Crystal  Symmetry  System  Functional  Remark  Result  measured
CdHg2S3  Cmc21  -  DFT (r2SCAN)  -  me* 0.06 m0  -
parkerite-type Ni3Bi2Se2  -  Pt-on-Ni substitution (site 1 of 3), 1 in 12  AM05  -  electronic DOS in a window of about ±0.4 eV centered on the Fermi energy 0.385 states/eV per atom  -
MgZnSiGeP4  I-4, #82  -  DFT-PBEsol  -  harmonic average of the effective mass of holes over crystal directions 0.323 m0; Hill-averaged shear modulus GH 39.73 GPa; VRH Young's modulus 102.2 GPa; elastic stiffness coefficient c11 117.7 GPa; elastic stiffness coefficient c12 58.72 GPa; elastic stiffness coefficient c13 63.13 GPa  -
LaCoPO  -  film, in (100) orientation,, about 10 Å thick, with Y for the outermost La  DFT (r2SCAN)  doubtful  electronic DOS in a window of about ±0.2 eV centered on the Fermi energy 0.267 states/eV per atom  -
orthorhombic AgCNS  -  Se-on-Ag substitution, 1 in 8  AM05  -  M_tot per cell 0.967 μ_B; largest single-site spin moment (m_max) 0.363 μ_B  -
Co4CuPt3Ni6  P1, #1  -  DFT (r2SCAN)  -  ΔEf -0.1 eV per atom  -
orthorhombic BaSi2  -  Fe-on-Si substitution (site 1 of 3), 1 in 32  DFT-PBEsol  -  ΔE_sub 2.9 eV  -
Ca2PbBr6  C2/m, #12  two-dimensional crystal, 2 layers  r2SCAN+D3(BJ)  -  computed direct gap Eg,dir 4.071 eV  -
AlIn4As2Sb3  Cm, #8  -  GW (G0W0@HSE06)  -  computed Eg 0.7 eV  -
(11-20) AlB2-type USi2 surface  -  8.0 Å film  PBEsol+SOC  -  electronic DOS in a window of about ±0.2 eV centered on the Fermi energy 2.060 states/eV per atom  -
Hf4TiCN4  I4/m  neutral N interstitial, 30-atom cell, from the pure elements  r2SCAN+SOC  doubtful: it includes the strain energy of another functional's geometry  defect formation energy 2.9 eV  -
Mo5WAl8  Amm2, #38  -  DFT (r2SCAN)  -  crystallographic density Dx 6.860 g/cc; mean NN distance 2.685 Å; unit-cell edge length a 4.532 Å; lattice parameter b 4.532 Å; unit-cell parameter c 20.73 Å; average distance between W and its 14 nearest neighbours 2.878 Å  -
V5Cr  P6_3/mmc, #194  -  SevenNet-0 (machine-learned potential)  -  elastic stiffness coefficient c44 16.83 GPa; ν (Hill average) 0.426; aggregate compressional wave velocity VP 6.311 km s⁻¹; isotropic aggregate VS 2.268 km s⁻¹; elastic Debye temperature θD 322.8 K  -
N-phase NaNbO3  -  Cd-on-Na substitution, 1 in 8  TPSSh  -  computed widest band gap in the vicinity of the Fermi level 2.733 eV; computed occupied-unoccupied gap 0.000 eV; M_tot per cell 1 μ_B; largest single-site spin moment (m_max) 0.181 μ_B  undoped NaNbO3 (Pbcm): band gap = 3.4 eV (photoconductivity)
Rb2K4SbBi  P-6m2  -  PET-OMat-S (machine-learned potential)  -  K0 10 GPa  -
Ruddlesden-Popper Sr2TiO4  I4/mmm, #139  -  SevenNet-l3i5 (machine-learned potential)  -  mean atomic volume 14 A^3/atom  volume = 13.58 Å³/atom (diffraction)
(100) Pt4Cu5Ge surface  P-1, #2  8.5 Å film  hybrid DFT (HSE06)  doubtful: it includes the strain energy of another functional's geometry  γ_surf 1.7 J m-2  -
Hf2ZrTiTe8  C2/m, #12  two-dimensional crystal, 1 layer  r2SCAN+D3(BJ)  -  cleavage energy Ecl 0.4 J m-2  -
(11-20) K4ZnSb2 surface  R-3m, #166  5.9 Å film  hybrid DFT (HSE06)  -  VBM depth below vacuum 2.7 eV  -
Ga4Al3P7  Imm2  In substituting for Ga (site 2 of 2), 1 in 8  r2SCAN+SOC  -  computed widest band gap in the vicinity of the Fermi level 1.859 eV; computed occupied-unoccupied gap 1.859 eV  -
CdCoOS  -  film, in (100) orientation,, about 11 Å thick (on the ordered crystal's own axes), with Pb for the outermost Cd  hybrid DFT (HSE06)  doubtful: the cells may differ in a second way, such as a distortion that only some of them made, so their differences needn't come from the stated change  computed Eg 1.0 eV  -
(010) BeZnSe2 surface  Pmn2_1, #31  7.6 Å film  r2SCAN+rVV10  -  electron affinity (EA) 2.9 eV  -
YAlGe  I4/mmm  La substituting for Y, 1 in 10  DFT (LDA)  -  electronic DOS in a window of about ±0.4 eV centered on the Fermi energy 0.454 states/eV per atom  -
Pt5PbSi  P4/mmm, #123  Bi-on-Si substitution, 1 in 4  DFT (r2SCAN)  -  electronic DOS in a window of about ±0.4 eV centered on the Fermi energy 0.241 states/eV per atom  -